Computed values

| Formula | Space group | System | Functional | Remark | Result | experimental value |
|---|---|---|---|---|---|---|
| NaInS2 | R-3m | - | TASK | - | electron band mass 0.49 m_e | - |
| Sc4Bi3Sb | Pm-3m | - | LAK | doubtful: it includes the strain energy of another functional's geometry | mixing energy relative to ScSb and ScBi in the Fm-3m structure 4.186 meV atom⁻¹ | - |
| Sc4NiPd3Sb4 | P-43m | - | PET-OMAD-S (machine-learned potential) | - | isotropic aggregate V_S 2.612 km/s; Debye temperature (elastic) 318.9 K | - |
| Mg2ZnTe3 | I-4m2 | - | DFT-LDA | - | volume 30.5 Å3/atom | - |
| Al2CGe | P63/mmc | - | MACE-MPA-0 (machine-learned potential) | - | volume 13.9 Å3/atom | - |
| ZrTaCu2 | P-6m2 | - | GGA-PBEsol | - | volume 15.8 Å3/atom | - |
| rhombohedral BaTiO3 | R3m | +3% uniaxial strain along [0001] | PET-MAD-S 1.6 (machine-learned potential) | - | ΔE vs. the undeformed cell 7.803 meV atom⁻¹; uniaxial stress (tension positive) 6.140 GPa | - |
| Cd2HgS3 | Imm2 | - | Stillinger-Weber (force field) | - | volume 24.9 Å3/atom | - |
| GaBAs2 | P-4m2 | - | GGA-PBEsol | - | calculated band gap 0.27 eV | - |
| CdZnSe2 | P-4m2 | - | r²SCAN | - | lattice parameter a 4.146 angstrom; lattice parameter c 5.971 angstrom; crystallographic density D_x 5.432 g/cm3; mean nearest-neighbor separation 2.515 angstrom | - |
| 3C-SiC | F-43m | -1% uniaxial strain along [001] | GGA-PBE | - | volume 10.4 Å3/atom | unstrained SiC (F-43m): volume = 10.35 Å³/atom (diffraction) |
| MgZn2O3 | I4/mmm | under uniaxial strain of -1.5% in the [001] direction | MS2 | doubtful | orientationally averaged effective hole mass (harmonic average) 1.078 m_e | - |
| CdI2-type SnSe2 | - | - | HSE06@PBE | - | calculated band gap 0.87 eV | band gap = 1.03 eV (CdI2 type, single crystal, 77 K, indirect, forbidden transitions, phonon energy ignored, optical absorption edge) |
| CsCl-type CaTl | - | - | PET-OMAD-S (machine-learned potential) | without LO-TO splitting | highest Γ-point phonon frequency 132 cm⁻¹ | - |
| rocksalt TaC | - | - | GGA-PBEsol | - | lattice parameter a 4.440 angstrom; crystallographic density D_x 14.65 g/cm3; mean nearest-neighbor separation 2.220 angstrom | a = 4.454 Å (NaCl type, powder, 300 K, X-ray diffraction), density = 14.48 g/cm³ (fcc) |
| zincblende BP | F-43m | biaxially strained by -4.5% in the (111) plane, cell otherwise fixed | GGA-PBEsol | - | orientationally averaged effective hole mass (harmonic average) 0.283 m_e; ΔE vs. the undeformed cell 77.23 meV atom⁻¹; average in-plane stress (tensile positive) -25.50 GPa | - |
| HfVWC2 | R3m | - | r²SCAN | - | DOS near E_F (about ±0.2 eV) 0.296 states/eV per atom; arithmetic mean of the Voigt and Reuss shear moduli 157.2 GPa; isotropic Young's modulus in the Voigt–Reuss–Hill (VRH) scheme 390.0 GPa; C11 462.1 GPa; C12 114.4 GPa; C13 154.2 GPa | - |
| CdCl2 | R-3m | under uniaxial strain of +1.6% in the [11-20] direction | PET-MAD-S 1.6+D3(BJ) (machine-learned potential) | without LO-TO splitting | highest Γ-point phonon frequency 234 cm⁻¹ | - |
| AgBiS2 | R-3m | - | HSEsol | - | calculated lowest direct bandgap 1.706 eV | - |
| TaNbB2 | P-6m2 | on the lattice of TaNbC2 | GGA-PBEsol | - | DOS near E_F (about ±0.2 eV) 0.204 states/eV per atom; mean Fermi velocity ⟨v_F⟩ 4.100 10⁵ m/s; isotropically averaged Drude plasma energy 2.777 eV; in-plane Drude plasma frequency 2.272 eV; bare c-axis plasma frequency ω_p,c 3.579 eV; direction-averaged ρλ 37.30 10⁻¹⁶ Ω m² | - |
| Ti2PtAl | P3m1 | - | GGA-PBEsol | - | DOS near E_F (about ±0.2 eV) 0.754 states/eV per atom; mean Fermi velocity ⟨v_F⟩ 2.520 10⁵ m/s; arithmetic mean of the Voigt and Reuss shear moduli 62.95 GPa; isotropic Young's modulus in the Voigt–Reuss–Hill (VRH) scheme 165.5 GPa; C11 210.1 GPa; C12 117.5 GPa | - |
| hcp Ru | P63/mmc | at 3 GPa | DFT-LDA | - | minimum optical phonon frequency ω_min at the Γ point (imaginary modes negative) 202.1 cm⁻¹ | - |
| VAlN2 | P-4m2 | - | GGA-PBEsol | - | minimum optical phonon frequency ω_min at the Γ point (imaginary modes negative) 237.4 cm⁻¹ | - |
| Cs3RbF4 | Pm-3m | - | DFT-LDA | - | electron band mass 0.40 m_e | - |